According to GGA-PBEsol, AgPd2Zn (P4/mmm, #123) (initial space group Cmmm) has a V/N of 14.7 A^3/atom. At the PET-MAD-S 1.6+D3(BJ) (machine-learned potential) level, Cs2CuAuC4 (P4/mmm, #123) shows a V/N of 28.6 A^3/atom. According to SevenNet-0+D3(BJ) (machine-learned potential), ZrTiPt2Si2 (R3m) has a V/N of 17.7 A^3/atom. According to HSE06 hybrid DFT, Ca4Bi2O (I4/mmm) (+0.5% uniaxial strain along [100]) has a V/N of 26.7 A^3/atom. According to HSEsol, Nb3W3Mo2 (Cmm2, #35) has a V/N of 16.0 A^3/atom. At the r2SCAN meta-GGA level, IrCo6Ni5 (Cmmm, #65) (uniaxial strain ∥ [001]: +3%) shows a V/N of 11.2 A^3/atom. At the r2SCAN+SOC level, Nb2VW3 (P4/mmm, #123) shows a V/N of 16.0 A^3/atom. In experiments on SnO (Cmc21), the volume is 19.88 Å³/atom (diffraction). At the rVV10 level, SnO (Cmc21) shows a V/N of 18.8 A^3/atom. At the GGA-PBEsol level, Rb2PdS2 (Cmc2_1, #36) shows a V/N of 26.5 A^3/atom. At the r2SCAN meta-GGA level, Ti6Ga2P (P-62m, #189) shows a V/N of 15.9 A^3/atom. According to r2SCAN+D3(BJ), Mo2NbVSe8 (Pmm2, #25) has a V/N of 20.8 A^3/atom. At the HSE06 hybrid DFT level, Ag6InSb (I4/mmm) shows a V/N of 19.6 A^3/atom. According to GGA-PBEsol, MgSn5S6 (C2/m, #12) has a V/N of 22.9 A^3/atom. According to r2SCAN+D3(BJ), GaSF (P3m1, #156) (at a pressure of 1 GPa) has a V/N of 18.6 A^3/atom. At the r2SCAN meta-GGA level, Co5Pd3 (R3m, #160) (spin-restricted) shows a V/N of 12.0 A^3/atom. According to r2SCAN meta-GGA, V4AgAuS8 (Cm, #8) (at a pressure of 4.5 GPa) has a V/N of 18.0 A^3/atom. According to MACE-MPA-0+D3(BJ) (machine-learned potential), MgZrS2 (P6_3/mmc, #194) has a V/N of 17.0 A^3/atom. Experimentally, unstrained PrMo2Si2C (P4/mmm) has a volume of 16.01 Å³/atom (295 K, diffraction). At the MACE-MPA-0 (machine-learned potential) level, PrMo2Si2C (P4/mmm) (-1.5% biaxial strain in the (001) plane) shows a V/N of 16.1 A^3/atom. According to GGA-PBEsol, W2Si3Ge (Amm2, #38) (uniaxial strain ∥ [100]: +2.4%) has a V/N of 14.0 A^3/atom. In experiments on TaS2 (P63/mmc), the volume is 19.18 Å³/atom (diffraction). At the rVV10 level, 2H-TaS2 shows a V/N of 20.1 A^3/atom. According to MACE-MPA-0 (machine-learned potential), Ti5In4 (I4/mmm) has a V/N of 19.4 A^3/atom. At the GGA-PBEsol level, BaCuZn2 (Cmcm, #63) (+3% biaxial strain parallel to (100)) shows a V/N of 22.4 A^3/atom. At the GGA-PBEsol level, Sc2HfNiCu2Al3 (Amm2, #38) (+2.4% biaxial strain parallel to (001)) shows a V/N of 16.3 A^3/atom. According to GGA-PBEsol, Cu5In2 (Cccm) has a V/N of 14.3 A^3/atom. According to HSE12, Sc3GeN (Pm-3m) (at 6 GPa) has a V/N of 15.6 A^3/atom. As measured, S (Fddd) at ambient pressure has a volume of 25.76 Å³/atom (298 K, diffraction). At the HSE06+D3 level, S (Cmcm) (at 6 GPa) shows a V/N of 19.4 A^3/atom. According to GGA-PBEsol, Ce2O2S (P-3m1, #164) (+1% biaxial strain parallel to (0001)) has a V/N of 17.9 A^3/atom. At the PET-OMat-S (machine-learned potential) level, Mn3Co2Ni7 (Pmmm) (-1.5% uniaxial strain along [100]) shows a V/N of 11.2 A^3/atom. At the SevenNet-l3i5+D3(BJ) (machine-learned potential) level, Hf3ZrS8 (R-3m) (+3.6% uniaxial strain along [1-100]) shows a V/N of 22.6 A^3/atom. Experiment gives C4H8N2O2S (P-1) a volume of 9.64 Å³/atom (173 K, diffraction). According to r2SCAN+D3(BJ), C4H8N2O2S (P-1, #2) has a V/N of 9.3 A^3/atom. According to DFT-LDA, Ca2HgO2I2 (C2/m, #12) has a V/N of 22.2 A^3/atom. At the r2SCAN meta-GGA level, BaIr (Pnma, #62) shows a V/N of 30.7 A^3/atom.